Computed values

| Formula | Symmetry | Case | Method | Remark | Result | lab value |
|---|---|---|---|---|---|---|
| Hf2Au | - | (110) film, about 9 Å thick, with Zn for the outermost Au | PBEsol | doubtful | distance from a substituted site to the nearest host atom in the film 2.914 Å | - |
| ThNi2Ge2 | I4/mmm, no. 139 | Sb-on-Ge substitution, +0.75% biaxial strain in the (001) plane (indexed on the ordered cell), 25% Sb doping | PBEsol | - | N(E) within ~0.4 eV of E_F 0.507 states/eV per atom | - |
| Nb3VN4 | P-6m2, no. 187 | (11-20) facet, film thickness 4.4 Å | PBEsol | - | mean nearest-neighbor separation 1.975 Å; geometric slab thickness excluding atomic radii 2.861 Å; shortest nearest-neighbor distance 1.888 Å | - |
| In2SbBi | - | Si substituting for Bi (site 2 of 3) in a sheet, 1 in 6 | r2SCAN | doubtful | N(E) within ~0.4 eV of E_F 0.318 states/eV per atom | - |
| MgZnO2 | P4/mmm, no. 123 | - | PBE | - | volume per atom 10 Å³/atom | - |
| Al2In2AsSb3 | Amm2, no. 38 | - | LDA | - | bulk modulus 54 GPa | - |
| Cu2GaAlO4 | P-3m1, no. 164 | - | PBEsol | - | lowest zone-centre optic mode frequency (negative when imaginary) 60.93 cm^-1; average ε_∞ 5.787; n_∞ (orientational average) 2.406; birefringence (n_e − n_o) -0.319 | - |
| CuSnO2 | P4mm | - | rev-vdW-DF2 | doubtful | N(E) within ~0.2 eV of E_F 0.407 states/eV per atom; Fermi-surface average of v_F 3.450 10⁵ m/s | - |
| InAlPSb | R3m, no. 160 | (11-20) facet, film thickness 4.2 Å | PBEsol | - | mean nearest-neighbor separation 2.452 Å; geometric slab thickness excluding atomic radii 3.216 Å; shortest nearest-neighbor distance 2.302 Å | - |
| GeBiSbTe4 | Cm, no. 8 | freestanding sheet, 1 ML | rev-vdW-DF2 | doubtful | electron affinity (EA) 5.0 eV | - |
| TaRuCoAl | P4mm, no. 99 | (110) facet, film thickness 6.6 Å | MACE-MPA-0 (machine-learned potential) | - | surface energy σ 2.0 J/m2 | - |
| Ru2Al3 | I4/mmm | (001) surface, 14.3 Å film | PBEsol | - | surface energy σ 1.4 J/m2 | - |
| TiIrO4 | Cmmm, no. 65 | (100) facet, film thickness 6.4 Å | PBEsol | - | surface energy σ 1.3 J/m2 | - |
| α-quartz GeO2 | P3221 | - | PBEsol | - | calculated E_g^dir 3.420 eV | band gap = 6.6 eV (hexagonal, quartz type) |
| Sc3AlO6 | R3 | - | PW91 | - | volume per atom 11 Å³/atom | - |
| WSSe | R3m, no. 160 | - | HSEsol | - | calculated E_g^dir 2.276 eV | WSSe (alloy, P63/mmc): optical gap = 1.77 eV (1 layer, micro-photoluminescence peak) |